First-principles data

When Cu3Ni3Sb2 (space group Fmmm) is calculated with r2SCAN meta-GGA, the mean atomic volume is 13.4 A^3/atom.

When TaV2SnS8 (space group P2/m) is calculated with rev-vdW-DF2, the mean atomic volume is 19.5 A^3/atom.

We ran MACE-MPA-0 (machine-learned potential) on CdZnCa2P2 (space group P2/m, No. 10) and found that its mean atomic volume is 23.3 A^3/atom.

When Hg3CdTe4 (space group Amm2, No. 38) is calculated with r2SCAN meta-GGA, the mean atomic volume is 37.4 A^3/atom.

We ran DFT (PBEsol) on Fe7V6 (space group R-3m, No. 166) (remark: doubtful) and found that its mean atomic volume is 11.5 A^3/atom.

We ran MACE-MPA-0+D3(BJ) (machine-learned potential) on Hg2ZnTe3 (space group Cmc2_1, No. 36) and found that its mean atomic volume is 32.8 A^3/atom.

When InGaS2 (space group Cm) is calculated with r2SCAN+D3(BJ) (remark: doubtful: it relaxed to a cell whose proportions differ from the given one's by over 8%), the mean atomic volume is 22.3 A^3/atom.

When half-Heusler BiNiSc (space group F-43m, No. 216) is calculated with MACE-MPA-0 (machine-learned potential), the mean atomic volume is 20.5 A^3/atom.

When RuPt2Ni2Al5 (space group P4mm) is calculated with DFT (PBEsol), the mean atomic volume is 13.1 A^3/atom.

When LiNi2Si (space group Fm-3m) is calculated with DFT (PBEsol), the mean atomic volume is 10.3 A^3/atom.

We ran DFT (PBEsol) on Al12Ni3CoTa8 (space group R-3m, No. 166) and found that its mean atomic volume is 14.5 A^3/atom.

When beryllium hydride (BeH2) (space group I-42d, No. 122) is calculated with r2SCAN meta-GGA, the mean atomic volume is 8.1 A^3/atom. Experiment gives BeH2 (Ibam) a volume of 8.09 Å³/atom (diffraction).

We ran SevenNet-0 (machine-learned potential) on BaLi2GeO4 (space group I-42m, No. 121) and found that its mean atomic volume is 13.6 A^3/atom.

When SnPd4Ni2Sr2 (space group C2, No. 5) is calculated with PET-OMat-S (machine-learned potential), the mean atomic volume is 19.6 A^3/atom.

We ran HSE06 hybrid DFT on silver orthosilicate (Ag4SiO4) (space group P4_2/n, No. 86) and found that its mean atomic volume is 15.2 A^3/atom. In experiments on Ag4SiO4 (P42/n), the volume is 14.75 Å³/atom (diffraction).

We ran r2SCAN meta-GGA on Sr2BiF2 (space group I4/mmm) and found that its mean atomic volume is 23.8 A^3/atom.

When Al4Ca3SrO10 (space group P1, No. 1) is calculated with r2SCAN meta-GGA, the mean atomic volume is 11.6 A^3/atom.

When PtSe4 (space group P2_1/c, No. 14) is calculated with r2SCAN+D3(BJ), the mean atomic volume is 22.7 A^3/atom.

We ran MACE-MPA-0 (machine-learned potential) on TlCdCrCl6 (space group P312) and found that its mean atomic volume is 30.5 A^3/atom.

When ruthenium(III) iodide (RuI3) (space group P-31m, No. 162) is calculated with rVV10, the mean atomic volume is 32.9 A^3/atom.

We ran r2SCAN meta-GGA on AuNbTa4 (space group Amm2, No. 38) and found that its mean atomic volume is 17.7 A^3/atom.

When WTi (space group Cmme, No. 67) is calculated with PET-OMat-S (machine-learned potential), the mean atomic volume is 16.5 A^3/atom.

When PtSrBa (space group F-43m, No. 216) is calculated with SevenNet-l3i5+D3(BJ) (machine-learned potential), the mean atomic volume is 35.2 A^3/atom.

When La8Ir3 (space group R-3) is calculated with DFT (PBEsol), the mean atomic volume is 31.2 A^3/atom.

We ran HSE06 hybrid DFT on Cd8TeSe4S3 (space group Cm, No. 8) and found that its mean atomic volume is 28.4 A^3/atom.

When ZrHfSc6O2 (space group Cm, No. 8) is calculated with MACE-MPA-0 (machine-learned potential), the mean atomic volume is 19.1 A^3/atom.

We ran r2SCAN meta-GGA on Ni4Cu2Pt (space group P-1, No. 2) and found that its mean atomic volume is 11.6 A^3/atom.

When potassium phosphide (K3P) (space group P6_3/mmc, No. 194) is calculated with DFT (PBEsol), the mean atomic volume is 34.3 A^3/atom.

We ran DFT (PBEsol) on RuTi2 (space group Cmcm, No. 63) and found that its mean atomic volume is 14.8 A^3/atom.

When TaYN2O (space group Ima2, No. 46) is calculated with DFT-LDA, the mean atomic volume is 12.0 A^3/atom.

We ran r2SCAN meta-GGA on Y3LaSi4 (space group Cm, No. 8) and found that its mean atomic volume is 22.8 A^3/atom.

We ran DFT (PBEsol) on AgRaNaAs2 (space group F222, No. 22) and found that its mean atomic volume is 24.7 A^3/atom.